Q: What does optPBE-vdW give for Hf2Ir3Ni4 in #12 (remark: doubtful: it includes the strain energy of another functional's geometry)?
A: The E_f is -0.37 eV/atom.

Task: estimate the r2SCAN+D3(BJ) result for C6H4ClNO in #4 (+2% biaxial strain in the (100) plane, other dimensions held).
Answer: energy relative to the unstrained structure 0.646 meV atom⁻¹ and average in-plane stress (σxx + σyy)/2 (tensile > 0) 0.369 GPa

Q: What does PBEsol+SOC give for OsRb3Se4 in #139?
A: The total magnetic moment per atom is 0.10 μB/atom.

Task: estimate the HSE result for Mg2V2O7 in P-1.
Answer: d_max from V to its first coordination shell 1.803 Å

Task: estimate the LDA result for Al3As3Ga3PSb2 in #8 (+3% uniaxial strain along [100], other dimensions held).
Answer: calculated lowest direct bandgap 0.680 eV

Task: estimate the HSE result for CuFe3Pt4 in #123.
Answer: calculated energy band gap 0.00 eV

Task: estimate the TM result for AsAu2SbSr2 in #187 (remark: doubtful: it includes the strain energy of another functional's geometry).
Answer: E_f -0.86 eV/atom

Task: estimate the HSE result for Ag3InO8P2 in #12 (+3% biaxial strain in the (001) plane).
Answer: d_max from O to its first coordination shell 1.555 Å and strain perpendicular to the (001) plane -4.377 %

Task: estimate the HSE06+D3 result for selenium(IV) oxide (SeO2) in #26 (+1.5% biaxial strain in the (100) plane, other dimensions held).
Answer: mean nearest-neighbour distance 1.675 Å and d_max from O to its first coordination shell 1.792 Å

Task: estimate the BEEF-vdW result for Mn2FeCo4Ni5 in Pmm2 (+3% biaxial strain in the (001) plane).
Answer: mean density of states in a window of roughly ±0.4 eV centred on EF 1.177 states/eV per atom, spin polarization near EF -10.54 % and largest atomic spin magnetic moment 2.981 μB

Q: What does PET-OMat-S (machine-learned potential) give for Co2Fe2Si in #166?
A: The softest optical mode frequency at q = 0 (negative if unstable) is 209.6 cm^-1.

Task: estimate the OFR2 result for FeO4Sr2 in #139 (spins parallel).
Answer: mean density of states in a window of roughly ±0.4 eV centred on EF 0.331 states/eV per atom, spin polarization near EF -50.87 % and largest atomic spin magnetic moment 2.840 μB
Experimentally, FeO4Sr2 (I4/mmm) has an ordered moment of 2.65 μB (for Fe, 1.8 K, neutron powder diffraction).

Q: What does GGA-PBEsol give for CaFePdGe2 in I-4m2 (remark: not the ground state)?
A: The total magnetic moment per atom is 0.31 μB/atom.

Q: What does AM05 give for AgRhRu6 in #10?
A: The calculated energy band gap is 0.00 eV.

Task: estimate the MACE-MPA-0 (machine-learned potential) result for N6TaW4Zr in #187.
Answer: c44 126.7 GPa, isotropic Poisson ratio (VRH) 0.314, longitudinal wave speed cL in a polycrystal 6.148 km s⁻¹, transverse sound velocity vt of the polycrystalline aggregate 3.202 km s⁻¹ and Debye characteristic temperature from elastic data 488.0 K

Task: estimate the MACE-MPA-0 (machine-learned potential) result for Cd2SnO3 in P-3m1 (remark: without LO-TO splitting).
Answer: highest phonon wavenumber at q = 0 (without LO–TO splitting) 395 cm^-1

Q: What does LDA give for Ba3CaIr4Ta4 in #107 (+2.4% uniaxial strain along [100])?
A: The mean density of states in a window of roughly ±0.4 eV centred on EF is 0.837 states/eV per atom.

Task: estimate the r2SCAN+rVV10 result for LiLa2FeO6 in R-3 (-3% biaxial strain in the (11-20) plane, other dimensions held) (remark: not the ground state).
Answer: largest atomic spin magnetic moment 2.385 μB, energy relative to the unstrained structure 23.50 meV atom⁻¹ and average in-plane stress (σxx + σyy)/2 (tensile > 0) -12.40 GPa

Q: What does r2SCAN+D3(BJ) give for germanium tetrahydride (GeH4) in #217 (at 1 GPa) (remark: doubtful: two programs disagree under rVV10)?
A: The CBM effective mass is 0.84 m_e.

Q: What does r2SCAN+rVV10 give for Mo5Ni in #12?
A: The mean density of states in a window of roughly ±0.2 eV centred on EF is 0.791 states/eV per atom.

Q: What does MACE-MPA-0 (machine-learned potential) give for TaTiW5 in #42?
A: The average volume per atom is 16.4 Å³/atom.

Task: estimate the HSE result for HfTiMoPd in P4mm (+2.4% biaxial strain in the (001) plane).
Answer: calculated energy band gap 0.00 eV

Q: What does AM05 give for CaMnSb2 in #129 (+3% biaxial strain in the (001) plane, other dimensions held)?
A: The largest atomic spin magnetic moment is 4.031 μB.

Task: estimate the GGA-PBEsol result for Ba2CdSeO6 in Fm-3m.
Answer: reflectance R at λ = 589 nm 15.18 %, refractive index at a wavelength of 589 nm 2.231, imaginary part of the refractive index at 589 nm 0.285, refractive index at a wavelength of 193 nm 2.732 and imaginary part of the refractive index at 193 nm 1.105